At the MACE-MPA-0 (a learned potential that was trained on PBE), at its own relaxed structure and not DFT's level, Zr5Pb3 (No. 193) shows a volume of 24.0 A^3/atom. Measurements on Zr5Pb3 (P63/mcm) find a volume of 23.04 Å³/atom (diffraction). According to r2SCANh, PtAs2 (platinum diarsenide) (No. 205) has a lattice parameter a of 5.986 Å. Experimentally, it has a = 5.967 Å (pyrite type, X-ray diffraction). According to HSE06, corrected for spin-orbit coupling, PtSe2 (P-3m1) (remark: it relaxed far from the starting structure) has a ΔHf of -0.48 eV atom⁻¹. At the vdW-DF3-opt2 level, full-Heusler Fe2VSn (remark: in its own antiferromagnetic order) shows a net magnetic moment μ of 0.00 μB/atom. At the PET-OMATPES (a learned potential that was trained on r2SCAN), at its own relaxed structure and not DFT's level, A15 triniobium aluminide (No. 223) shows a volume of 17.6 A^3/atom. According to revPBE+D3, B2 cobalt monoaluminide (No. 221) has a shear modulus (isotropic average) of 141 GPa, a polycrystalline Young's modulus E of 344 GPa, an isotropic Poisson's ratio of 0.216, a C11 of 346 GPa, a C12 of 130 GPa and a C13 of 130 GPa. When CoAl (Pm-3m) is measured, the Young's modulus is 294 GPa (B2). According to BLYP, sapphire (aluminium oxide) has a theoretical electronic band gap of 5.89 eV. Experiment gives it a band gap of 8.8 eV (α, direct). At the HSE06+D3 level, CdI2-type magnesium diiodide (No. 164) shows a lattice parameter a of 4.086 Å and a cell parameter along the c axis of 6.694 Å. Experimentally, MgI2 (P-3m1) has a = 4.148, c = 6.894 Å (hexagonal). According to r2SCANh, iridarsenite (iridium diarsenide) has a theoretical smallest valence-to-conduction band separation at the same k-point of 1.66 eV. At the r2SCAN+rVV10 level, sphalerite zinc telluride shows a static dielectric constant ε0 of 10.2. As measured, ZnTe (F-43m) has a static permittivity of 10.4 (zincblende). At the G0W0 and the Bethe-Salpeter equation, for the lowest exciton, which may be dark or indirect level, InPS4 (No. 82) (based on the r2SCAN crystal structure) (remark: estimated for the indirect exciton, with the direct one at 3.78 eV) shows a theoretical optical gap E_opt of 3.61 eV. In experiments on it, the band gap is 3.44 eV. At the RPBE level, KBO2 (potassium metaborate) (No. 167) shows a volume of 16.4 A^3/atom. When it is measured, the volume is 14.37 Å³/atom (diffraction).